1. ScZr4TiSi4 (P4/m): DFT (PBEsol) cell volume per atom 17.8 Å³/atom
2. AgHg2InSe4 (I-42m): MACE-MPA-0+D3(BJ) (machine-learned potential) cell volume per atom 28.8 Å³/atom
3. CdSiBr6 (R-3): optB88-vdW cell volume per atom 27.1 Å³/atom
4. Zn2CdHgS3Se (Pm), -2.4% biaxial strain in the (001) plane: PET-OMAD-S (machine-learned potential) (remark: without LO-TO splitting) maximum zone-center phonon frequency (no LO-TO splitting) 326 1/cm
5. Sc6AlGaN2 (Fm-3m): hybrid DFT (HSE06) density of states within about 0.4 eV of the Fermi energy 0.372 states/eV per atom, G_VRH 97.34 GPa, E_Hill 229.4 GPa, highest phonon frequency at q = 0 for the cell used in the calculation 520.7 1/cm, enthalpy of mixing ΔH_mix from the Pm-3m end members Sc3GaN and Sc3AlN 0.547 meV atom⁻¹, Hill-averaged Poisson ratio 0.179
6. SnBr2I2 (C2/c), at 1.5 GPa: r2SCAN+D3(BJ) first-shell Br bond distance (max.) 2.471 angstrom, volume change -12.69 %
7. zircon ScVO4, at 2 GPa: BLYP calculated Eg^dir 2.791 eV; vs expt.: ScVO4 (I41/amd) at ambient pressure: optical gap 3.49 eV (77 K, lowest band of the luminescence excitation spectrum)
8. BaAg2SnS2Se2 (C2), +2% biaxial strain in the (001) plane, other dimensions held: DFT (PBEsol) lowest zone-centre optic mode frequency (negative when imaginary) 31.70 1/cm
9. Sn2S3Se (C2/m): r2SCAN+D3(BJ)-ATM enthalpy of formation -0.54 eV per atom
10. SrCaI4 (P2/m), +2% biaxial strain in the (100) plane: rev-vdW-DF2 calculated Eg^dir 3.416 eV
11. Li2CdGeSe2Te2 (Fmm2), +2% biaxial strain in the (010) plane: DFT (PBEsol) E_strain 3.778 meV atom⁻¹, ⟨σ∥⟩ (tension positive) 1.108 GPa
12. MgCdGe2P4 (I-4): DFT-LDA average electron effective mass 0.22 m0